Compound; Symmetry; System; experimental value; Method; Remark; Result
tetragonal Sc₂Au₃Ag; P4mm; -; -; PBEsol; -; "lattice constant a 3.509 Å; lattice constant c 8.707 Å; density 12.21 g/cm³; mean distance to the nearest neighbour 2.841 Å"
trigonal In₂GaP₃; P3m1; -; -; r2SCAN; -; "lattice constant a 4.070 Å; lattice constant c 20.00 Å; density 4.541 g/cm³; mean distance to the nearest neighbour 2.456 Å"
rhombohedral SrCu; R3̄m; -2% uniaxial strain along [0001]; -; r2SCAN; -; "lattice constant a 4.301 Å; lattice constant c 23.00 Å; density 4.088 g/cm³; mean distance to the nearest neighbour 2.829 Å; shortest distance from Sr to its first shell of neighbours 3.175 Å; longest distance from Sr to its first shell of neighbours 3.183 Å"
RbYIn2I6; R3; -; -; r2SCAN; -; "lattice constant a 8.652 Å; lattice constant c 22.33 Å; density 4.010 g/cm³; mean distance to the nearest neighbour 3.179 Å"
tetragonal aluminum niobate; I4̄m2; +2% biaxial strain in the (001) plane; -; r2SCAN; -; "lattice constant a 3.879 Å; lattice constant c 9.267 Å; density 4.380 g/cm³; mean distance to the nearest neighbour 1.930 Å; shortest distance from Al to its first shell of neighbours 1.889 Å; longest distance from Al to its first shell of neighbours 1.969 Å"
tetragonal Li₂TlGaTe₄; I4̄; +1% uniaxial strain along [001]; -; r2SCAN; -; "lattice constant a 6.414 Å; lattice constant c 12.56 Å; density 5.129 g/cm³; mean distance to the nearest neighbour 2.697 Å; shortest distance from Te to its first shell of neighbours 2.632 Å; longest distance from Te to its first shell of neighbours 2.880 Å"
trigonal SnTiS₂Se₂; P3m1; at 8 GPa; -; r2SCAN+rVV10; -; "lattice constant a 3.527 Å; lattice constant c 22.04 Å; density 5.434 g/cm³; mean distance to the nearest neighbour 2.501 Å; shortest distance from S to its first shell of neighbours 2.402 Å; longest distance from S to its first shell of neighbours 2.522 Å"
rhombohedral Ga₄AlN₂As₃; R3m; -0.5% biaxial strain in the (0001) plane; -; r2SCAN; -; "lattice constant a 3.675 Å; lattice constant c 45.59 Å; density 5.219 g/cm³; mean distance to the nearest neighbour 2.141 Å; shortest distance from Al to its first shell of neighbours 1.872 Å; longest distance from Al to its first shell of neighbours 1.872 Å"
cubic CrMn₂Ni; Fm3̄m; -; -; PBEsol; doubtful; "lattice constant a 5.645 Å; density 8.143 g/cm³; mean distance to the nearest neighbour 2.445 Å; shortest distance from Mn to its first shell of neighbours 2.445 Å; longest distance from Mn to its first shell of neighbours 2.445 Å"
Si7C; Amm2; -; -; PBEsol; -; "lattice constant a 3.629 Å; lattice constant b 7.358 Å; lattice constant c 10.35 Å; density 2.507 g/cm³; mean distance to the nearest neighbour 2.137 Å; shortest distance from Si to its first shell of neighbours 1.982 Å"
beta1-trinickel silicide; -; -; a = 3.505 Å (β1, L1_2, phase stable below 1040 C), density 7.87 g/cm³ (cubic, calculated from X-ray lattice constants); r2SCAN; -; "lattice constant a 3.465 Å; density 8.153 g/cm³; mean distance to the nearest neighbour 2.450 Å; shortest distance from Ni to its first shell of neighbours 2.450 Å; longest distance from Ni to its first shell of neighbours 2.450 Å"
orthorhombic MgPtPdGe; Pmmm; -; -; r2SCAN; -; "lattice constant a 3.472 Å; lattice constant b 4.143 Å; lattice constant c 4.232 Å; density 10.87 g/cm³; mean distance to the nearest neighbour 2.703 Å"
ScSbSe; P4/nmm; -; -; r2SCAN; -; "lattice constant a 3.858 Å; lattice constant c 9.830 Å; density 5.577 g/cm³; mean distance to the nearest neighbour 2.804 Å"
trigonal HfZrTi₂S₈; P3m1; -1% uniaxial strain along [11-20]; -; r2SCAN+D3(BJ); -; "lattice constant a 3.534 Å; lattice constant c 23.11 Å; density 4.157 g/cm³; mean distance to the nearest neighbour 2.481 Å; shortest distance from S to its first shell of neighbours 2.441 Å; longest distance from S to its first shell of neighbours 2.537 Å"
rhombohedral ordered Si₀.₅Sn₀.₅; R3̄m; +1% uniaxial strain along [0001]; -; r2SCAN; -; "lattice constant a 4.197 Å; lattice constant c 21.41 Å; density 4.478 g/cm³; mean distance to the nearest neighbour 2.560 Å; shortest distance from Si to its first shell of neighbours 2.514 Å; longest distance from Si to its first shell of neighbours 2.606 Å"
tetragonal ZrNi₂Si₂; I4/mmm; at 10 GPa; ZrNi2Si2 (I4/mmm) at ambient pressure: a = 3.75, c = 9.68 Å (diffraction); r2SCAN; -; "lattice constant a 3.682 Å; lattice constant c 9.526 Å; density 6.811 g/cm³; mean distance to the nearest neighbour 2.345 Å; mean distance from the Zr site to its 16 nearest neighbours 2.926 Å"
orthorhombic ordered Sc₀.₅In₀.₅N; Pmn2₁; -; -; r2SCAN; -; "lattice constant a 3.509 Å; lattice constant b 6.953 Å; lattice constant c 4.942 Å; density 5.174 g/cm³; mean distance to the nearest neighbour 2.117 Å"
rock-salt InP; Fm-3m; -; InP (F-43m): density 4.757 g/cm³; r2SCAN; -; "lattice constant a 5.500 Å; density 5.821 g/cm³; mean distance to the nearest neighbour 2.750 Å; mean distance from P to its 6 nearest neighbours 2.750 Å"
triclinic Cu₃As₂O₈; P1̄; -; Cu3As2O8 (synthetic monoclinic P21/c): density 5.032 g/cm³ (X-ray density from cell); r2SCAN; not the ground state; "lattice constant a 5.042 Å; lattice constant b 5.482 Å; lattice constant c 6.347 Å; density 5.053 g/cm³; mean distance to the nearest neighbour 1.743 Å"
orthorhombic Cu₂HgSnSe₂Te₂; Fmm2; -; -; r2SCAN; -; "lattice constant a 8.579 Å; lattice constant b 8.600 Å; lattice constant c 11.90 Å; density 6.501 g/cm³; mean distance to the nearest neighbour 2.533 Å; shortest distance from Cu to its first shell of neighbours 2.448 Å"
monoclinic tetracyanoethylene; P2₁/c; at 2 GPa; C6N4 (P21/c): b = 6.214 Å (295 K, diffraction, on the paper's own axes); r2SCAN+D3(BJ); -; "lattice constant a 6.623 Å; lattice constant b 5.775 Å; lattice constant c 9.082 Å; density 1.605 g/cm³; mean distance to the nearest neighbour 1.194 Å; shortest distance from C to its first shell of neighbours 1.152 Å"
triclinic PbBiVO₅; P1̄; -; a = 5.609, b = 7.111, c = 7.298 Å (298 K, X-ray and neutron diffraction, on the paper's own axes); PBEsol; doubtful; lattice constant a 5.746 Å
orthorhombic bismuth niobate; Cmc2₁; -; BiNbO4 (phase not stated): density 7.297 g/cm³ (from XRD lattice parameters); r2SCAN; -; "lattice constant a 3.915 Å; lattice constant b 15.10 Å; lattice constant c 5.645 Å; density 7.282 g/cm³; mean distance to the nearest neighbour 2.014 Å; shortest distance from Bi to its first shell of neighbours 2.261 Å"
Bi2O2Se; I4/mmm; -; a = 3.891, c = 12.21 Å (quoted from Boller 1973); r2SCAN; -; "lattice constant a 3.896 Å; lattice constant c 12.29 Å; density 9.417 g/cm³; mean distance to the nearest neighbour 2.516 Å"
1T-platinum disulfide; -; at 6 GPa; "PtS2 (P-3m1) at ambient pressure: a = 3.543, c = 5.039 Å (diffraction); PtS2 (hexagonal, P-3m1) at ambient pressure: density 7.66 g/cm³ (powder)"; r2SCAN+D3(BJ); -; "lattice constant a 3.544 Å; lattice constant c 4.494 Å; density 8.806 g/cm³; mean distance to the nearest neighbour 2.372 Å; shortest distance from S to its first shell of neighbours 2.372 Å; longest distance from S to its first shell of neighbours 2.372 Å"
tetragonal ordered Cd₀.₂₅Zn₀.₇₅Te; P4̄m2; +0.8% biaxial strain in the (001) plane; -; r2SCAN; -; "lattice constant a 4.425 Å; lattice constant c 12.40 Å; density 5.601 g/cm³; mean distance to the nearest neighbour 2.683 Å; shortest distance from Cd to its first shell of neighbours 2.816 Å; longest distance from Cd to its first shell of neighbours 2.816 Å"
trigonal ordered InP₀.₇₅As₀.₂₅; P3m1; +2.4% uniaxial strain along [0001]; -; HSE06; -; "lattice constant a 4.181 Å; lattice constant c 14.12 Å; density 4.870 g/cm³; mean distance to the nearest neighbour 2.579 Å; shortest distance from P to its first shell of neighbours 2.571 Å; longest distance from P to its first shell of neighbours 2.597 Å"
trigonal InMnGaF₆; P312; -1.5% biaxial strain in the (0001) plane; -; HSE06; -; "lattice constant a 5.381 Å; density 3.856 g/cm³; longest distance from F to its first shell of neighbours 2.116 Å"
HfTi4Mn; C2/m; -3.6% biaxial strain in the (001) plane; -; r2SCAN; -; "lattice constant a 9.247 Å; lattice constant b 4.314 Å; lattice constant c 5.563 Å; density 7.408 g/cm³; mean distance to the nearest neighbour 2.505 Å; shortest distance from Hf to its first shell of neighbours 2.781 Å"
trigonal SrSn₂Te₃; P3̄m1; -; -; r2SCAN; -; "lattice constant a 4.593 Å; lattice constant c 11.32 Å; density 5.683 g/cm³; mean distance to the nearest neighbour 3.236 Å"
tetragonal strontium thioaluminate; I422; -; -; r2SCAN; -; "lattice constant a 7.494 Å; lattice constant c 5.895 Å; density 2.707 g/cm³; mean distance to the nearest neighbour 2.390 Å"
B2 PdAl; Pm-3m; -; a = 3.036 Å (CsCl type, high-temperature form), density 7.812 g/cm³ (cubic, phase stable above 1128 K, X-ray); r2SCAN; -; "lattice constant a 3.052 Å; density 7.790 g/cm³; mean distance to the nearest neighbour 2.643 Å; mean distance from Al to its 8 nearest neighbours 2.643 Å"